formula & symmetry & case & experiment & method & remark & volume per atom [Å³/atom] \\
\hline
InGeS3 & C2/m & external pressure of 1.5 GPa & - & rev-vdW-DF2 & - & 22 \\
C12H12N2Te2 & P-1 & external pressure of 3 GPa & C12H12N2Te2 (P-1) at ambient pressure: volume = 11.63 Å³/atom (93 K, diffraction) & r2SCAN+D3(BJ) & doubtful: the cell isn't fully relaxed & 10 \\
niobium fluoride (NbF5) & P4/n & - & NbF5 (C2/m): volume = 14.72 Å³/atom (diffraction) & r2SCAN+D3(BJ) & - & 13 \\
calcium hafnium nitride (CaHfN2) & Imma & P-1 ordered phase & - & r2SCAN & - & 13 \\